DFT results

MnRuIr<sub>6</sub> (P-6m2) was studied in r2SCAN, where its average volume per atom equals 14.0 Å3/atom. Within r2SCAN, intermetallic UFe4Al8 (No. 139) is found to have an average volume per atom of 14.7 Å3/atom. Within r²SCAN+rVV10, Ac<sub>3</sub>SbN<sub>2</sub> (Cmcm) is found to have an average volume per atom of 29.7 Å3/atom. Within r2SCAN, Mg2ZrIn (P4/mmm) is found to have an average volume per atom of 21.4 Å3/atom. Within r²SCAN+rVV10, La<sub>5</sub>Al<sub>4</sub>Br<sub>4</sub> (I4/mcm) is found to have an average volume per atom of 26.6 Å3/atom. Measurements on it find a volume of 26.61 Å³/atom (diffraction). Within r²SCAN+rVV10, Cs<sub>2</sub>PoBr<sub>2</sub>Cl<sub>4</sub> (I4/mmm) is found to have an average volume per atom of 33.5 Å3/atom. Within r²SCAN+rVV10, Fr<sub>5</sub>TlCl<sub>6</sub> (C2/m) is found to have an average volume per atom of 41.8 Å3/atom. LaPdCuGe<sub>2</sub> (P4/nmm) was studied in r2SCAN, where its average volume per atom equals 18.9 Å3/atom. C<sub>7</sub>H<sub>13</sub>Cl<sub>2</sub>N<sub>3</sub>O<sub>2</sub> (P2<sub>1</sub>) was studied in r²SCAN+rVV10, where its average volume per atom equals 9.7 Å3/atom. ordered Rb1.5Li0.5UTe3 (C2/m, monoclinic) was studied in r²SCAN+rVV10, where its average volume per atom equals 37.1 Å3/atom. Within r2SCAN, Ni2Cu5Ga (Pbam) is found to have an average volume per atom of 11.4 Å3/atom. Within r2SCAN, Ni<sub>2</sub>CoS<sub>4</sub> (Imma) is found to have an average volume per atom of 14.6 Å3/atom. Within r²SCAN+rVV10, Y<sub>2</sub>OTe<sub>2</sub> (Ibam) is found to have an average volume per atom of 24.8 Å3/atom. RbMgSnTe3 (P21/m) was studied in r²SCAN+rVV10, where its average volume per atom equals 36.5 Å3/atom. RhIrZnSi (F-43m) was studied in r2SCAN, where its average volume per atom equals 12.9 Å3/atom. Na<sub>6</sub>NiBr<sub>6</sub>Cl<sub>2</sub> (Fm-3m) was studied in r²SCAN+U+rVV10, where its average volume per atom equals 25.2 Å3/atom. LiTl<sub>2</sub>TiBr<sub>6</sub> (C2/m) was studied in r²SCAN+U+rVV10, where its average volume per atom equals 28.1 Å3/atom. Within r²SCAN+rVV10, BiPdTe (Pmn2<sub>1</sub>) is found to have an average volume per atom of 25.9 Å3/atom. Within r2SCAN, BaLa<sub>2</sub>Mg<sub>3</sub> (P4/mmm) is found to have an average volume per atom of 34.6 Å3/atom. Within r2SCAN, ordered Ba<sub>0.125</sub>Sr<sub>0.125</sub>Ca<sub>0.75</sub> (P-6m2) is found to have an average volume per atom of 47.5 Å3/atom. Within r²SCAN+rVV10, ordered YTe<sub>0.5</sub>S<sub>0.5</sub> (R-3m) is found to have an average volume per atom of 24.8 Å3/atom. Within r²SCAN+rVV10, CsYbI<sub>3</sub> (Pnma) is found to have an average volume per atom of 44.1 Å3/atom. Y<sub>2</sub>GeSe (I4<sub>1</sub>/amd) was studied in r²SCAN+rVV10, where its average volume per atom equals 24.6 Å3/atom. Tm<sub>2</sub>Te<sub>5</sub> (Cmcm) was studied in r²SCAN+rVV10, where its average volume per atom equals 28.7 Å3/atom.